Calculated properties

crystal	space group	system	method	remark	result	expt.
TcPtO4	P21/c	-	SevenNet-0 (machine-learned potential)	-	shear modulus (VRH average) 51.15 GPa; Young's modulus (Voigt–Reuss–Hill average) 142.1 GPa; highest Γ-point phonon frequency of the simulation cell 582.5 cm⁻¹; polycrystalline Poisson's ratio ν (Hill average) 0.389; polycrystalline P-wave velocity 5.660 km s⁻¹; speed of sound (shear waves, polycrystal) 2.413 km s⁻¹	-
Hg6AsP3Cl4	P1	-	rev-vdW-DF2	-	cell volume per atom 27.5 Å³/atom	-
Mo2Te2SeS	-	2D form	HSE06	-	theoretical band-gap energy 1.80 eV	-
HfZrCN (11-20)	P3m1	thickness t = 8.0 Å	optB88-vdW	-	electronic DOS in a window of about ±0.2 eV centered on the Fermi energy 0.381 states/eV per atom	-
Mg4ZnNi3O8	P-6m2	-	r2SCAN	-	maximum local spin moment 1.662 Bohr magnetons	-
YCu3Al2	Cmcm	-	r2SCAN	-	electronic DOS in a window of about ±0.4 eV centered on the Fermi energy 0.385 states/eV per atom	-
Ag2IrCu21	P2/m	-	PET-MAD-S 1.6 (machine-learned potential)	-	speed of sound (shear waves, polycrystal) 2.302 km s⁻¹; Θ_D (elastic) 334.6 K	-
MgCd2ZnSe4	P3m1	-	r2SCAN	-	cell parameter a 4.216 angstrom; c-axis length 13.86 angstrom	-
Hf3TiAu4	Fmm2	-	r2SCAN	doubtful: two programs disagree under PBEsol	electronic DOS in a window of about ±0.4 eV centered on the Fermi energy 0.583 states/eV per atom; maximum local spin moment 1.342 Bohr magnetons; ΔH_mix relative to TiAu (Pmma) and HfAu (Pmma) -44.72 meV atom⁻¹	-
CaScNi2Al4	Amm2	(010) surface, 10.0 Å film	r2SCAN	-	electronic DOS in a window of about ±0.2 eV centered on the Fermi energy 0.569 states/eV per atom	-
Ti4PdS8	C2/m	neutral S vacancy (site 2 of 3), 26-atom cell, from the pure elements	HSE06	doubtful: it includes the strain energy of another functional's geometry	E_f 2.58 eV	-
ScNiNO	Pmmm	neutral Sc vacancy, 32-atom host supercell	HSE06	doubtful	maximum local spin moment 1.657 Bohr magnetons	-
Zr10Ga3Bi3	P-62m	-	HSE03	-	electronic DOS in a window of about ±0.4 eV centered on the Fermi energy 0.503 states/eV per atom	-
Zn2CdHgTe2Se2	C2	-	HSE06	-	crystal density 6.151 g/cm³; average nearest-neighbour interatomic distance 2.584 angstrom; cell parameter a 13.80 angstrom; lattice constant b 6.106 angstrom; c-axis length 6.123 angstrom; β (conventional cell) 116.3 °	-
Ag2SnTe3	Fdd2	(010) surface, 20.3 Å film	PET-OMat-S (machine-learned potential)	-	γ_surf 0.25 J m⁻²	-
Cu3Sn	P63/mmc	Sb incorporated on the Cu sublattice, substituted fraction x = 1/18	r2SCAN+SOC	doubtful	substitution energy 1.92 eV	-
Cd2Ir2Al3Sn	Cm	-	SOGGA	-	electronic DOS in a window of about ±0.4 eV centered on the Fermi energy 0.340 states/eV per atom; ΔH_mix relative to CdIrSn2 (Cmcm) and CdIrAl2 (Cmcm) -9.946 meV atom⁻¹	-
SrBiO2Cl	P21/m	(010) surface, 8.4 Å film	HSEsol	-	theoretical band-gap energy 4.35 eV	bulk SrBiO2Cl (Cmcm): band gap 3.5 eV (powder)
stannite Cu2HgSiTe4	I-42m	Cl substituting for Te, 1 in 16	PET-OMat-S (machine-learned potential)	-	substitution energy 0.01 eV	-
Bi2Sb4SeTe8	-	neutral Se-on-Sb antisite defect (site 3 of 4) in a sheet, 30-atom simulation cell, with respect to the elemental phases	SevenNet-l3i5 (machine-learned potential)	-	E_f 0.74 eV	-
Ti2PtGe2	P4/mbm	-	GAM	-	electronic DOS in a window of about ±0.4 eV centered on the Fermi energy 0.708 states/eV per atom	-
Ti4AgAl5 (1 1 0)	P4/mmm	thickness t = 4.0 Å	vdW-DF3-opt1	-	electronic DOS in a window of about ±0.2 eV centered on the Fermi energy 1.467 states/eV per atom	-
FeGeO3 clinopyroxene	C2/c	(001) surface, 10.0 Å film	r2SCAN+rVV10	-	maximum local spin moment 3.541 Bohr magnetons	-
χ-WCo3	-	Zn incorporated on the W sublattice, 25% Zn substitution	PBEsol+SOC	-	electronic DOS in a window of about ±0.4 eV centered on the Fermi energy 1.161 states/eV per atom; total magnetic moment per cell 7.336 Bohr magnetons; maximum local spin moment 0.912 Bohr magnetons; largest magnitude of the atomic orbital moment μ_L 0.061 Bohr magnetons	-
Zn2In2S5	-	neutral Zn vacancy (site 2 of 2) in a sheet, 36-atom cell	r2SCAN	-	z_max − z_min of the atomic positions 12.45 angstrom; mean outward relaxation of the nearest neighbours around the defect -0.077 angstrom; max. displacement of host atoms 0.336 angstrom	-
rhombohedral indium monoselenide	-	2D form, 1 monolayer	PBEsol+D3	-	cleaving energy 0.35 J m⁻²	-
Li4LaSb3O8	I4mm	-	r2SCAN	-	cell volume per atom 13.5 Å³/atom	-
Ca6AuZn5	Cmmm	(010) surface, 15.3 Å film	r2SCAN	-	average nearest-neighbour interatomic distance 3.069 angstrom; z_max − z_min of the slab's atomic positions 13.02 angstrom; min. internuclear distance 3.040 angstrom	-
scheelite-type ScVO4	I41/a	-	r2SCAN	-	cell volume per atom 10.4 Å³/atom	ScVO4 (I41/amd): volume 11.79 Å³/atom (296 K, diffraction)
Ti2Cu3Al	Cmmm	(010) surface, 6.3 Å film	AM05	-	E_vac − E_F 3.36 eV	-
V4InC2Sb	P-6m2	(11-20) surface, 7.7 Å film	r2SCAN	-	theoretical band-gap energy 0.00 eV	-
NbWS3Te	Pm	neutral Nb vacancy, 36-atom host supercell	r2SCAN+D3(BJ)	-	mean outward relaxation of the nearest neighbours around the defect -0.010 angstrom; max. displacement of host atoms 0.273 angstrom	-